Computed values

[r2SCAN meta-GGA] Rb2W3O9(TeO3) (P31c, #159): atomic volume = 15.7 Å3/atom [experimental value: volume = 15.46 Å³/atom (diffraction)]
[r2SCAN+rVV10] HgMo3Se6 (P-6m2, #187): frequency of the lowest-lying optic mode at the zone centre = 12 cm⁻¹, highest Γ-point phonon frequency including LO–TO splitting = 355 cm⁻¹
[PBE, from the Fermi surface] YAuPb (F-43m, #216): average Drude plasma frequency = 0.61 eV
[optB86b-vdW] PbTi4Cl4 (P-3m1): E_f = -1.15 eV atom⁻¹
[r2SCAN meta-GGA] MgRh2Sn (Fm-3m, #225): net spin moment = 0.00 Bohr magnetons per atom
[r2SCAN+rVV10] germanium(II) sulfide (P2_13, #198) (remark: without LO-TO splitting): ω_max(Γ) = 288 cm⁻¹
[r2SCAN+rVV10, for the best-conducting or the mean polarisation] TaNF (Pmmn, #59): lowest plasmon energy for the most conductive or the average polarisation = 3.42 eV
[r2SCAN meta-GGA] ZnSnS2 (Pbca, #61): net spin moment = 0.00 Bohr magnetons per atom
[a calculation of effective masses (r2SCAN on HSE06+D3's structure, without spin-orbit coupling)] CaHBr (P4/nmm): average effective mass of holes = 0.89 mₑ, electron effective mass for density of states calculations = 0.76 mₑ, electron effective mass in the lightest direction = 0.52 mₑ, electron effective mass in the heaviest direction = 1.83 mₑ, CB to CB+1 separation ΔE at the CBM k-point = 1.00 eV, m*_DOS,h = 1.22 mₑ
[r2SCAN meta-GGA] LaPaN2Se (P4mm, #99), temperature: 300: LTC in the direction of easiest heat flow at room temperature from the phonon Boltzmann equation at the r2SCAN level = 14.37 W/(m·K), worst-direction phonon thermal conductivity k_ph at room temperature (Boltzmann transport, r2SCAN) = 4.47 W/(m·K), κ_L anisotropy (max/min) at room temperature from the r²SCAN phonon BTE = 3.21, κ_L (avg., isotopically pure, 300 K, r2SCAN-BTE) = 11.24 W/(m·K), mean fractional phonon linewidth at room temperature from r²SCAN Boltzmann transport calculations = 1.1 %, r2SCAN BTE coherent share of κ_lat at room temperature = 1 %
[HSE06 hybrid DFT] CaZn3O4 (I-42m, #121): calculated smallest valence-to-conduction band separation at the same k-point = 3.15 eV, theoretical density = 4.76 g/cm^3, energy relative to the most stable decomposition products = 69 meV atom⁻¹
[DD-r2SCANH with spin-orbit coupling] Ac2O2Te (Amm2): smallest vertical gap relative to the band gap E_g, both from DD-r2SCANH = 0.17 eV
[r2SCAN+rVV10] BaAg2S2 (P-3m1, #164): conduction-band effective mass = 0.22 mₑ
[vdW-DF3-opt2] NaZnP (P4/nmm, #129): net spin moment = 0.00 Bohr magnetons per atom
[r2SCAN meta-GGA] BaMo3Te3 (P6_3/m, #176): net spin moment = 0.00 Bohr magnetons per atom
[r2SCAN meta-GGA] pyrite-type zinc dioxide: electron effective mass for density of states calculations = 10.31 mₑ, electron effective mass in the lightest direction = 1.95 mₑ, electron effective mass in the heaviest direction = 1.95 mₑ, CB to CB+1 separation ΔE at the CBM k-point = 0.95 eV, m*_DOS,h = 2.76 mₑ, effective hole mass m_h* along the direction of smallest mass = 1.24 mₑ
[r2SCAN meta-GGA] indium(III) fluoride (R-3c, #167), temperature: 300: LTC in the direction of easiest heat flow at room temperature from the phonon Boltzmann equation at the r2SCAN level = 6.49 W/(m·K), r2SCAN phonon thermal conductivity κ_ph in the direction of poorest heat conduction at room temperature = 4.12 W/(m·K), maximum-to-minimum directional phonon thermal conductivity ratio at room temperature from the r²SCAN functional = 1.6, κ_L (avg., isotopically pure, 300 K, r2SCAN-BTE) = 4.91 W/(m·K), average frequency-normalised phonon broadening at room temperature at the r2SCAN level = 3.9 %, r2SCAN BTE coherent share of κ_lat at room temperature = 7 %
[r2SCAN meta-GGA] LiCdInO3 (C2/c, #15): E_f = -1.69 eV atom⁻¹
[DFT (PBEsol)] La6MgGe (Fm-3m, #225): net spin moment = 0.00 Bohr magnetons per atom
[r2SCAN meta-GGA] CsHfReO6 (Imma, #74): atomic volume = 16.2 Å3/atom
[HSE06 hybrid DFT] LaBr4O2(ClO2) (Pc): calculated smallest valence-to-conduction band separation at the same k-point = 2.78 eV
[optB86b-vdW] NaCdP (Pnma, #62): theoretical density = 4.42 g/cm^3, energy relative to the most stable decomposition products = -73 meV atom⁻¹
[r2SCAN meta-GGA] Li2CaZrSe4 (C2): theoretical density = 4.25 g/cm^3, energy relative to the most stable decomposition products = 41 meV atom⁻¹, cohesion energy = 4.33 eV atom⁻¹
[HSE06 hybrid DFT] LiMoO3F (P2_1/m, #11): atomic volume = 11.8 Å3/atom